formula  space group  experiment  method  volume [Å³/atom]
α-InCl  -  volume = 29.56 Å³/atom (diffraction)  LDA  25.8
rhombohedral Na2Mg(CO3)2  R-3  volume = 10.52 Å³/atom (diffraction)  BLYP  11.1